Computed values

[PET-MAD-S 1.6 (machine-learned potential)] trigonal GaAl5N6 (space group P31m, No. 157): enthalpy of formation = -1.5 eV per atom
[LDA] cubic SiNi3 (space group Pm-3m, No. 221) (remark: doubtful): DOS within ~0.2 eV of E_F = 0.440 states/eV per atom
[PBE] BiSb3Se4Te2, 2D slab, -1.6% biaxial strain in its plane: average nearest-neighbour interatomic distance = 2.844 Å, z_max − z_min of the atomic positions = 7.375 Å, shortest Sb–X distance (X in the first shell) = 2.707 Å, longest Sb bond length in the first coordination shell = 3.133 Å
[PBEsol] monoclinic LuCsC2O6 (space group C2/c, No. 15), -2% uniaxial strain along [100]: mean atomic volume = 15 A^3/atom
[PBE] rutile niobium(IV) oxide: mean atomic volume = 12 A^3/atom; vs experiment: NbO2 (I41/a): volume = 11.68 Å³/atom (diffraction)
[PBE] monoclinic C2SiN4 (space group Cc, No. 9), +2.25% shear strain between [010] and [001] (remark: doubtful: the k-points may have missed a band edge, or a crossing of bands): electron effective mass = 1.26 m₀
[LAK] MnFePtPd5 (space group Pmmm): total magnetic moment per atom = 1.2 μB/atom
[PET-MAD-S 1.6 (machine-learned potential)] orthorhombic Al3GaInSb5 (space group Imm2, No. 44): bulk modulus = 49 GPa
[PET-OMAD-S (machine-learned potential)] LaH2F (space group P6/mmm), +2% uniaxial strain along [11-20]: mean atomic volume = 17 A^3/atom
[rev-vdW-DF2] CaPbCl4 (space group P4/nmm): electron effective mass = 0.62 m₀
[PBE] hexagonal In2Zn2O5 (space group P6_3/mmc, No. 194): bulk modulus = 133 GPa
[HSE06@PBE] SnGeSi2O8 (space group R3m): calculated E_gap = 4.9 eV
[MACE-MPA-0 (machine-learned potential)] MgZn2O3 (space group P63mc): energy difference ΔE with respect to the P3m1 arrangement having 33% dissimilar-atom pairs = 1.032 meV/atom
[PBEsol] monoclinic NiPt2RuSi4 (space group Pm, No. 6): DOS within ~0.2 eV of E_F = 0.358 states/eV per atom, spin polarization around the Fermi energy = -0.13 %, maximum atom-resolved spin moment = 0.169 Bohr magnetons
[CHGNet 0.3.0 (machine-learned potential)] cubic InAu2Yb (space group Fm-3m, No. 225), -1.5% biaxial strain in the (111) plane: mean atomic volume = 22 A^3/atom; vs experiment: unstrained InAu2Yb (Fm-3m): volume = 20.18 Å³/atom (diffraction)
[WC] orthorhombic Ni5Co2 (space group Immm, No. 71), +2% uniaxial strain along [100]: DOS within ~0.2 eV of E_F = 1.289 states/eV per atom, spin polarization around the Fermi energy = -74.87 %, maximum atom-resolved spin moment = 1.631 Bohr magnetons
[TPSS] C54 TiSi2 (space group Fddd): DOS within ~0.2 eV of E_F = 0.359 states/eV per atom
[PBE] rocksalt zirconium(III) nitride (space group Fm-3m, No. 225): C44 = 120.3 GPa, ν_VRH = 0.248, longitudinal wave velocity of the polycrystalline aggregate = 7.955 km/s, transverse wave speed c_T in a polycrystalline solid = 4.607 km/s, Debye temperature Θ_D from the average sound velocity = 660.6 K; vs experiment: C44 = 138 GPa (295 K, neutron scattering), Poisson's ratio = 0.26, Debye temperature = 515 K (B1, calorimetric, computed per mole of metal atoms only, low-temperature specific heat)
[PBE] monoclinic Ta2LuYO8 (space group C2, No. 5), -1.2% biaxial strain in the (001) plane: mean atomic volume = 12 A^3/atom
[r²SCAN] TiO2 (space group P3121), -0.5% uniaxial strain along [11-20]: electron effective mass = 1.21 m₀; vs experiment: unstrained TiO2 (anatase, I41/amd): electron mass = 1 m_e (single crystal)
[r²SCAN] trigonal AlScN2 (space group P3m1, No. 156): calculated E_g^dir = 3.472 eV
[MACE-MPA-0 (machine-learned potential)] tetragonal NiPt2Fe (space group P4/mmm, No. 123), +2.4% uniaxial strain along [001]: strain energy = 3.736 meV/atom, σ (uniaxial, tension positive) = 3.942 GPa
[PBE+D4] trigonal Ca2Cl3Br (space group P3m1, No. 156): enthalpy of formation = -2.5 eV per atom
[HSE06] tetragonal NbBiSr2O6 (space group I4/m, No. 87): calculated E_gap = 3.1 eV
[PW91] rhombohedral InTlZnO4 (space group R3m, No. 160): mean atomic volume = 14 A^3/atom
[PBE] trigonal SnEuN2 (space group P3m1, No. 156), -2% biaxial strain in the (10-10) plane: DOS within ~0.2 eV of E_F = 1.089 states/eV per atom, mean Fermi velocity ⟨v_F⟩ = 0.895 10⁵ m/s, spin polarization around the Fermi energy = 87.30 %, maximum atom-resolved spin moment = 6.322 Bohr magnetons, strain energy = 4.774 meV/atom, mean in-plane stress σ_∥ (positive = tensile) = -2.034 GPa
[PBE+SOC] hexagonal Pt5La (space group P6/mmm, No. 191), +5.4% shear strain between [1-100] and [11-20]: calculated E_gap = 0.0 eV; vs experiment: unstrained Pt5La (CaCu5 type, P6/mmm): band gap = 0 eV (a metal, no gap)
[PBE] BiSb3S6, 2D slab (remark: doubtful): E_vac − E_CBM = 3.9 eV
[LDA] B5P3As2 (space group R3m): calculated E_g^dir = 2.600 eV
[PBEsol] monoclinic Ni2Pd2SiGe3 (space group Pm, No. 6): mean atomic volume = 14 A^3/atom
[r²SCAN] rocksalt zirconium monoarsenide: mean atomic volume = 20 A^3/atom; vs experiment: ZrAs (P63/mmc): volume = 20.16 Å³/atom (diffraction)
[PET-OMat-S (machine-learned potential)] orthorhombic Ga2InAs2Sb (space group Imm2, No. 44): Debye temperature Θ_D from the average sound velocity = 252.8 K